trigonal MoTi2CN2 in P3m1, No. 156
functional: PET-OMat-S (machine-learned potential)
formation energy per atom: -1.08 eV per atom

cubic magnesium stannide
functional: PET-MAD-S 1.6 (machine-learned potential)
formation energy per atom: -0.27 eV per atom
experimental value: formation enthalpy = -76.57 kJ/mol (antifluorite, 300 K)

β-cristobalite silica in I-42d, No. 122, -1% uniaxial strain along [001]
functional: PBEsol
me*: 0.55 m_e
experimental value: SiO2 (amorphous): electron mass = 0.5 m_e (film, tunnelling effective mass, thermally grown thin oxide, Fowler-Nordheim tunnelling)

trigonal HgCdSeTe in P3m1, No. 156
functional: Stillinger-Weber (force field)
volume per atom: 30.9 Å^3/atom

bcc tantalum
functional: r²SCAN
volume per atom: 18.2 Å^3/atom
experimental value: volume = 18.01 Å³/atom (diffraction)

C15 Au2Na
functional: PBEsol
volume per atom: 19.8 Å^3/atom
experimental value: volume = 20.16 Å³/atom (diffraction)

germanium-I, at 3 GPa
functional: PET-OMAD-S (machine-learned potential)
remark: without LO-TO splitting
maximum zone-center phonon frequency (no LO-TO splitting): 298 cm⁻¹
experimental value: Ge (diamond, Fd-3m) at ambient pressure: highest zone-centre phonon = 300.7 cm⁻¹ (single crystal, 298 K, Raman scattering)

3C-SiC in F-43m
functional: PBE+D2
hole eff. mass (directional harmonic avg.): 0.498 m_e
experimental value: hole mass = 0.45 m_e (3C)

rhombohedral LuMg in R-3m, No. 166
functional: PBEsol
calculated electronic band gap: 0.00 eV

OsP2 in Immm
functional: r²SCAN+rVV10
mean density of states in a window of roughly ±0.4 eV centred on EF: 0.424 states/eV per atom

tetragonal lead(IV) sulfide (PbS2) in P42/mnm, No. 136
functional: PBEsol
volume per atom: 26.1 Å^3/atom

Na in Im-3m, started as I-43d
functional: WC
remark: doubtful: it includes the strain energy of another functional's geometry
structural energy difference ΔE relative to the bcc phase: 0.07 meV per atom